DFT results

r²SCAN run on Si3C (Imm2) (remark: without LO-TO splitting) finished: highest-frequency Γ mode without LO–TO splitting = 678 cm-1
PBEsol run on Cd4SSe2Te (R3m), -1% (10-10) biaxial strain (remark: without LO-TO splitting) finished: highest-frequency Γ mode without LO–TO splitting = 275 cm-1
rVV10 run on TiMoReS6 (Cm), at 4.5 GPa (remark: without LO-TO splitting) finished: highest-frequency Γ mode without LO–TO splitting = 414 cm-1
Stillinger-Weber (force field) run on Zn4HgCdS6 (P3m1) (remark: without LO-TO splitting) finished: highest-frequency Γ mode without LO–TO splitting = 458 cm-1
PBEsol run on TiNiIrSn (I-4m2), on the lattice of TiIrRhSn (remark: doubtful: differences from other cells or methods may come from unequal k-meshes, smearings or other settings; without LO-TO splitting) finished: highest-frequency Γ mode without LO–TO splitting = 248 cm-1
HSE06 run on RbMgBi (P4/nmm) (remark: without LO-TO splitting) finished: highest-frequency Γ mode without LO–TO splitting = 245 cm-1
HSE06 run on GaZrSc2C (P4/mmm) (remark: without LO-TO splitting) finished: highest-frequency Γ mode without LO–TO splitting = 593 cm-1
PBEsol run on TaP (I41md), -1.6% uniaxial strain along [110] (remark: without LO-TO splitting) finished: highest-frequency Γ mode without LO–TO splitting = 412 cm-1 [experiment: unstrained TaP (non-centrosymmetric body-centred tetragonal (NbAs type), I41md): highest zone-centre phonon = 410.9 cm⁻¹ (single crystal, 300 K, polarized micro-Raman)]
PBEsol run on In3GaAlN5 (R3m), -1.5% biaxial strain in the (10-10) plane (remark: without LO-TO splitting) finished: highest-frequency Γ mode without LO–TO splitting = 779 cm-1
PET-MAD-S 1.6 (machine-learned potential) run on AgCdIrH6 (F-43m), on the lattice of NaCdIrH6 (remark: without LO-TO splitting) finished: highest-frequency Γ mode without LO–TO splitting = 2110 cm-1
PET-MAD-S 1.6 (machine-learned potential) run on WMoTa10 (C2/m), -1.5% (001) biaxial strain (remark: without LO-TO splitting) finished: highest-frequency Γ mode without LO–TO splitting = 184 cm-1
PBEsol run on LiCu3 (Pm-3m) (remark: without LO-TO splitting) finished: highest-frequency Γ mode without LO–TO splitting = 436 cm-1
HSE06 run on PbAl4 (I4/m) (remark: without LO-TO splitting) finished: highest-frequency Γ mode without LO–TO splitting = 262 cm-1
PBEsol run on SnCdCuAgSeS3 (P1), +3% biaxial strain parallel to (010), zero out-of-plane strain (remark: without LO-TO splitting) finished: highest-frequency Γ mode without LO–TO splitting = 283 cm-1
PBEsol run on YNaO2 (P63/mmc), +2% [11-20] uniaxial strain (remark: without LO-TO splitting) finished: highest-frequency Γ mode without LO–TO splitting = 512 cm-1
PBEsol run on monoclinic Mo2HfO8 (C2/c), -2% (001) biaxial strain (remark: without LO-TO splitting) finished: highest-frequency Γ mode without LO–TO splitting = 1005 cm-1